## monoclinic iron(III) phosphide (No. 12)
r2SCAN meta-GGA results
V/N: 11.3 Å^3/atom
observed: FeP (Pna21): volume = 11.65 Å³/atom (diffraction)